{"compound": "BaTi2O5", "space_group": "Pnma", "system": "gap: HSE06, wavelength: 589, thickness: 500", "method": "r2SCAN with independent particles and HSE06's gap", "spread of the onset of absorption between polarisations [eV]": 0.22, "absorption coefficient at 589 nm [per μm]": 0.00, "limiting solar efficiency of a film 500 nm thick [%]": 0.0, "electronic permittivity by independent particles": 4.17, "Abbe number": 29.9}
{"compound": "BaV3O8", "space_group": "P21/m", "system": "gap: HSE06, wavelength: 365, thickness: 500", "method": "r2SCAN+U with independent particles and HSE06's gap", "spread of the onset of absorption between polarisations [eV]": 0.14, "absorption coefficient at 365 nm [per μm]": 8.13, "limiting solar efficiency of a film 500 nm thick [%]": 3.7, "electronic permittivity by independent particles": 4.58, "Abbe number": 14.5}
{"compound": "copper niobium oxide CuNbO3", "space_group": "No. 12", "method": "r2SCAN with independent particles and HSE06's gap", "spread of the onset of absorption between polarisations [eV]": 0.10, "electronic permittivity by independent particles": 5.54, "limiting solar efficiency of a film 500 nm thick [%]": 14.7, "absorption coefficient at 589 nm [per μm]": 0.00}
{"compound": "Ba2ZnAs2", "space_group": "Ibam", "method": "r2SCAN with independent particles and HSE06's gap", "spread of the onset of absorption between polarisations [eV]": 0.12, "electronic permittivity by independent particles": 9.05}
{"compound": "CuGeAsS", "space_group": "Pca21", "method": "r2SCAN+rVV10 with independent particles and HSE06's gap", "spread of the onset of absorption between polarisations [eV]": 0.29, "electronic permittivity by independent particles": 11.55, "limiting solar efficiency of a film 500 nm thick [%]": 22.7, "absorption coefficient at 589 nm [per μm]": 16.11}
{"compound": "SrSn3Te4", "space_group": "R-3m", "method": "r2SCAN+rVV10 with independent particles and HSE06's gap", "spread of the onset of absorption between polarisations [eV]": 0.19, "electronic permittivity by independent particles": 19.88, "limiting solar efficiency of a film 500 nm thick [%]": 21.4, "absorption coefficient at 589 nm [per μm]": 62.57}
{"compound": "Co1 Cu2 O5 Si1", "space_group": "No. 12", "method": "r2SCAN+U with independent particles and r2SCAN+U's gap", "spread of the onset of absorption between polarisations [eV]": 0.31, "electronic permittivity by independent particles": 3.98, "absorption coefficient at 589 nm [per μm]": 1.64, "limiting solar efficiency of a film 30 nm thick [%]": 5.55}
{"compound": "bismuth magnesium tin oxide Bi2MgSnO6", "space_group": "No. 146", "system": "gap: HSE06, wavelength: 589, thickness: 500", "method": "r2SCAN with independent particles and HSE06's gap", "spread of the onset of absorption between polarisations [eV]": 0.00, "absorption coefficient at 589 nm [per μm]": 0.00, "limiting solar efficiency of a film 500 nm thick [%]": 0.0, "electronic permittivity by independent particles": 4.86, "Abbe number": 23.6}
{"compound": "copper zinc gallium telluride CuZn2GaTe4", "space_group": "No. 121", "method": "r2SCAN with independent particles and HSE06's gap", "spread of the onset of absorption between polarisations [eV]": 0.05, "electronic permittivity by independent particles": 8.37, "limiting solar efficiency of a film 500 nm thick [%]": 21.4, "absorption coefficient at 589 nm [per μm]": 2.33}
{"compound": "Be1 Cu2 Ge1 S4", "space_group": "No. 82", "system": "gap: HSE06, wavelength: 589, thickness: 500", "method": "r2SCAN with independent particles and HSE06's gap", "spread of the onset of absorption between polarisations [eV]": 0.18, "absorption coefficient at 589 nm [per μm]": 0.00, "limiting solar efficiency of a film 500 nm thick [%]": 10.5, "electronic permittivity by independent particles": 6.82}
{"compound": "tetragonal barium peroxide", "space_group": "No. 139", "system": "gap: own, wavelength: 589, thickness: 500", "method": "r2SCAN with independent particles and r2SCANh's gap", "spread of the onset of absorption between polarisations [eV]": 0.08, "absorption coefficient at 589 nm [per μm]": 0.00, "limiting solar efficiency of a film 500 nm thick [%]": 0.0, "electronic permittivity by independent particles": 3.35, "Abbe number": 46.0}
{"compound": "NbRuSb half-Heusler", "method": "r2SCAN with independent particles and HSE06's gap", "spread of the onset of absorption between polarisations [eV]": 0.00, "electronic permittivity by independent particles": 17.59}
{"compound": "magnesium cadmium telluride MgCd4Te5", "space_group": "No. 82", "method": "r2SCAN with independent particles and G0W0's gap", "spread of the onset of absorption between polarisations [eV]": 0.00, "electronic permittivity by independent particles": 6.30, "absorption coefficient at 589 nm [per μm]": 0.00}
{"compound": "Sr2MgWO6", "space_group": "I4/m", "system": "gap: own, wavelength: 532, thickness: 500", "method": "r2SCAN with independent particles and HSE06's gap", "spread of the onset of absorption between polarisations [eV]": 0.01, "absorption coefficient at 532 nm [per μm]": 0.00, "limiting solar efficiency of a film 500 nm thick [%]": 0.0, "electronic permittivity by independent particles": 4.13, "Abbe number": 27.6}
{"compound": "As2Se2S", "space_group": "C2/m", "method": "r2SCAN with independent particles and HSE06's gap", "spread of the onset of absorption between polarisations [eV]": 0.34, "electronic permittivity by independent particles": 17.59, "limiting solar efficiency of a film 500 nm thick [%]": 29.4, "absorption coefficient at 589 nm [per μm]": 33.60}
{"compound": "cristobalite-type BPO4", "space_group": "I-4", "system": "gap: HSE06, wavelength: 589, thickness: 500", "method": "r2SCAN with independent particles and HSE06's gap", "spread of the onset of absorption between polarisations [eV]": 0.01, "absorption coefficient at 589 nm [per μm]": 0.00, "limiting solar efficiency of a film 500 nm thick [%]": 0.0, "electronic permittivity by independent particles": 2.51, "Abbe number": 104.5, "measured": "electronic permittivity 2.7 (tetragonal I-4, single crystal, in the basal plane, 300 K, FTIR reflectivity)"}
{"compound": "warwickite-type MgGaO(BO3)", "system": "gap: HSE06, wavelength: 589, thickness: 500", "method": "r2SCAN with independent particles and HSE06's gap", "spread of the onset of absorption between polarisations [eV]": 1.13, "absorption coefficient at 589 nm [per μm]": 0.00, "limiting solar efficiency of a film 500 nm thick [%]": 0.0, "electronic permittivity by independent particles": 3.00, "Abbe number": 65.1}
{"compound": "strontium titanium oxide SrTi2O5", "space_group": "No. 62", "system": "gap: own, wavelength: 589, thickness: 500", "method": "r2SCAN with independent particles and r2SCANh's gap", "spread of the onset of absorption between polarisations [eV]": 0.28, "absorption coefficient at 589 nm [per μm]": 0.00, "limiting solar efficiency of a film 500 nm thick [%]": 0.0, "electronic permittivity by independent particles": 4.19, "Abbe number": 27.3}
{"compound": "perovskite calcium manganate", "space_group": "No. 62", "system": "gap: own, wavelength: 589, thickness: 30", "method": "r2SCAN with independent particles and r2SCAN's gap", "spread of the onset of absorption between polarisations [eV]": 0.04, "absorption coefficient at 589 nm [per μm]": 18.91, "limiting solar efficiency of a film 30 nm thick [%]": 16.9, "electronic permittivity by independent particles": 8.35}
{"compound": "strontium thulium niobium oxide Sr2TmNbO6", "space_group": "No. 44", "system": "gap: G0W0, wavelength: 193, thickness: 500", "method": "r2SCAN with independent particles and G0W0's gap", "spread of the onset of absorption between polarisations [eV]": 0.22, "absorption coefficient at 193 nm [per μm]": 29.85, "limiting solar efficiency of a film 500 nm thick [%]": 0.0, "electronic permittivity by independent particles": 3.81, "Abbe number": 38.6}
{"compound": "Mg4 Se1 Te3", "space_group": "No. 31", "system": "gap: G0W0, wavelength: 589, thickness: 30", "method": "r2SCAN with independent particles and G0W0's gap", "spread of the onset of absorption between polarisations [eV]": 0.03, "absorption coefficient at 589 nm [per μm]": 0.00, "limiting solar efficiency of a film 30 nm thick [%]": 0.0, "electronic permittivity by independent particles": 4.52, "Abbe number": 19.5}
{"compound": "Cu2ZnGeTe2S2", "space_group": "C2", "method": "r2SCAN with independent particles and HSE06's gap", "spread of the onset of absorption between polarisations [eV]": 0.11, "electronic permittivity by independent particles": 9.89, "limiting solar efficiency of a film 500 nm thick [%]": 30.7, "absorption coefficient at 589 nm [per μm]": 18.70}
{"compound": "Ba1 F1 Mn1 P1", "space_group": "No. 129", "system": "gap: HSE06, wavelength: 248, thickness: 500", "method": "r2SCAN with independent particles and HSE06's gap", "spread of the onset of absorption between polarisations [eV]": 0.48, "absorption coefficient at 248 nm [per μm]": 49.74, "limiting solar efficiency of a film 500 nm thick [%]": 24.4, "electronic permittivity by independent particles": 6.55}
{"compound": "bismuth titanium oxide Bi2TiO5", "space_group": "No. 36", "system": "gap: HSE06, wavelength: 589, thickness: 500", "method": "r2SCAN with independent particles and HSE06's gap", "spread of the onset of absorption between polarisations [eV]": 0.55, "absorption coefficient at 589 nm [per μm]": 0.00, "limiting solar efficiency of a film 500 nm thick [%]": 0.0, "electronic permittivity by independent particles": 4.70, "Abbe number": 22.8}
{"compound": "Sr3Al2O6", "space_group": "I4/mmm", "system": "gap: HSE06, wavelength: 589, thickness: 500", "method": "r2SCAN with independent particles and HSE06's gap", "spread of the onset of absorption between polarisations [eV]": 0.69, "absorption coefficient at 589 nm [per μm]": 0.00, "limiting solar efficiency of a film 500 nm thick [%]": 0.0, "electronic permittivity by independent particles": 3.24, "Abbe number": 47.2}
{"compound": "V4O7", "space_group": "P-1", "system": "gap: HSE06, wavelength: 589, thickness: 100", "method": "r2SCAN+U with independent particles and HSE06's gap", "spread of the onset of absorption between polarisations [eV]": 0.13, "absorption coefficient at 589 nm [per μm]": 20.09, "limiting solar efficiency of a film 100 nm thick [%]": 23.8, "electronic permittivity by independent particles": 7.71}
{"compound": "ZrSiO4", "space_group": "I41/amd", "system": "gap: HSE06, wavelength: 589, thickness: 500", "method": "r2SCAN with independent particles and HSE06's gap", "spread of the onset of absorption between polarisations [eV]": 0.01, "absorption coefficient at 589 nm [per μm]": 0.00, "limiting solar efficiency of a film 500 nm thick [%]": 0.0, "electronic permittivity by independent particles": 3.56, "Abbe number": 52.2, "measured": "electronic permittivity 3.84 (zircon, above 10^12 Hz)"}
{"compound": "orthorhombic bismuth metasilicate", "space_group": "No. 36", "system": "gap: HSE06, wavelength: 248, thickness: 500", "method": "r2SCAN with independent particles and HSE06's gap", "spread of the onset of absorption between polarisations [eV]": 1.00, "absorption coefficient at 248 nm [per μm]": 3.11, "limiting solar efficiency of a film 500 nm thick [%]": 0.0, "electronic permittivity by independent particles": 4.45, "Abbe number": 28.6}
{"compound": "indium selenide In2Se5", "space_group": "No. 12", "method": "r2SCAN with independent particles and HSE06's gap", "spread of the onset of absorption between polarisations [eV]": 0.36, "electronic permittivity by independent particles": 10.57, "limiting solar efficiency of a film 500 nm thick [%]": 19.5, "absorption coefficient at 589 nm [per μm]": 2.97}
{"compound": "InGaSe3", "space_group": "P61", "system": "gap: own, wavelength: 589, thickness: 500", "method": "r2SCAN with independent particles and r2SCANh's gap", "spread of the onset of absorption between polarisations [eV]": 0.10, "absorption coefficient at 589 nm [per μm]": 0.00, "limiting solar efficiency of a film 500 nm thick [%]": 11.4, "electronic permittivity by independent particles": 6.57}
{"compound": "sodium cadmium phosphide Na4CdP2", "space_group": "No. 166", "method": "r2SCAN with independent particles and HSE06's gap", "spread of the onset of absorption between polarisations [eV]": 0.37, "electronic permittivity by independent particles": 5.73}
{"compound": "B2 Co1 Cu2 O6", "space_group": "No. 14", "method": "r2SCAN+U with independent particles and r2SCAN+U's gap", "spread of the onset of absorption between polarisations [eV]": 0.10, "electronic permittivity by independent particles": 4.01, "absorption coefficient at 589 nm [per μm]": 7.82, "limiting solar efficiency of a film 30 nm thick [%]": 6.31}